[r²SCAN] Al3AsP3Sb [Pmm2, No. 25]: calculated E_gap = 0.0 eV
[GGA-PBEsol] Hf2MoN4Zr [P3m1, No. 156], under biaxial strain of +2% in the (0001) plane: calculated E_gap = 0.0 eV
[HSE06@PBE] Ba2O6WZn [Fm-3m, No. 225]: calculated E_gap = 4.8 eV
[r²SCAN] CaF2-type NiSi2, +3.6% strain along [001], no Poisson relaxation: calculated E_gap = 0.0 eV
[HSE06@PBE] CdS [P6_3mc, No. 186], keeping the CdSe lattice: calculated E_gap = 1.8 eV [measured: unstrained CdS (P63mc): band gap 2.4 eV (295 K)]
[GFN1-xTB (tight binding)] C3Si5 [Pm, No. 6], at 12 GPa: calculated E_gap = 0.0 eV
[GGA-PBEsol] O4TiW [Cmmm, No. 65], +3% strain along [001], no Poisson relaxation: calculated E_gap = 0.0 eV
[HSEsol] MgS3SeZn3 [P3m1, No. 156]: calculated E_gap = 2.9 eV
[optB86b-vdW] delta-AuSn [P63/mmc], +4.5% shear strain between [0001] and [11-20]: calculated E_gap = 0.0 eV [measured: unstrained AuSn (B8_1, P63/mmc): band gap 0 eV (a metal, no gap)]
[optB88-vdW] Cu2O4SiZn [P-3m1, No. 164]: calculated E_gap = 0.0 eV
[HSE06@PBE] SrMgS2 [R-3m], +2% uniaxial strain along [11-20]: calculated E_gap = 3.7 eV
[HSE06@PBE] GeO2 [C2/c, No. 15]: calculated E_gap = 4.8 eV [measured: GeO2 (rutile, P42/mnm): band gap 4.6 eV]
[PBE+D3(BJ)] S8TaW3 [Pmm2, No. 25], at 2 GPa: calculated E_gap = 0.0 eV
[GGA-PBE] Pt2Si2Y [P4/nmm, No. 129]: calculated E_gap = 0.0 eV [measured: band gap 0 eV (a metal, no gap)]
[PBE+D3(BJ)] Al4SSe3 [P3m1, No. 156], under uniaxial strain of +1% in the [11-20] direction: calculated E_gap = 1.1 eV
[HSE03] O6Sr2TiZr [P4mm, No. 99]: calculated E_gap = 3.2 eV
[r²SCAN] zinc-blende AlP, under uniaxial strain of +0.8% in the [110] direction: calculated E_gap = 1.9 eV [measured: unstrained AlP (F-43m): band gap 2.45 eV (300 K, indirect absorption edge)]
[AM05] Ge2N4Si [Cc, No. 9], +1.12% shear, axes [010] and [001]: calculated E_gap = 2.7 eV
[r²SCAN+rVV10] B-O5Ta2: calculated E_gap = 3.6 eV [measured: O5Ta2 (phase not stated): band gap 4.2 eV (300 K)]
[PBE0@PBE] wurtzite FLi, under biaxial strain of -2% in the (0001) plane: calculated E_gap = 10.8 eV [measured: unstrained FLi (Fm-3m): band gap 13.7 eV (single crystal, optical absorption)]
[GGA-PBE] Fe3InO6 [R3, No. 146] (remark: doubtful): calculated E_gap = 0.5 eV
[HSE] kesterite-type Cu2GeTe4Zn, under biaxial strain of -1.6% in the (001) plane: calculated E_gap = 0.5 eV
[HSE03] zinc-blende InSb [F-43m], -2% uniaxial strain along [001] (remark: doubtful: the step to a band edge, which was taken from another method's bands, may not hold here): calculated E_gap = 0.0 eV [measured: unstrained InSb (sphalerite, F-43m): band gap 0.17 eV (300 K, direct)]
[r²SCAN+D3(BJ)] Ga4S3Se [P3m1, No. 156], under biaxial strain of -0.8% in the (0001) plane: calculated E_gap = 1.9 eV